## K2HN3C3O3 [Cmcm, no. 63], silicon incorporated on the carbon sublattice (Si_C) (site 2 of 2), sublattice concentration 1/6
SCAN+rVV10 results
calculated max. energy gap near E_F: 4.522 eV
calculated energy of the lowest unoccupied state relative to the highest occupied state: 4.522 eV
experiment: undoped K2HN3C3O3 (Cmcm): optical gap = 4.94 eV (UV absorption cut-off edge)

## Mg3Sn5O8 [P4mm, no. 99]
optB88-vdW results
calculated max. energy gap near E_F: 1.237 eV
calculated energy of the lowest unoccupied state relative to the highest occupied state: 1.237 eV

## KAuCl2 [P63/mmc, no. 194], tellurium incorporated on the chlorine sublattice (Te_Cl), sublattice concentration 1/16
HSE results
calculated max. energy gap near E_F: 2.318 eV
calculated energy of the lowest unoccupied state relative to the highest occupied state: 1.222 eV
total spin moment per cell: 1 μB
largest local spin magnetic moment μ_spin: 0.555 μB

## CdIn5Al6N12 [Amm2, no. 38], closely spaced dopants
HSE results
calculated max. energy gap near E_F: 1.473 eV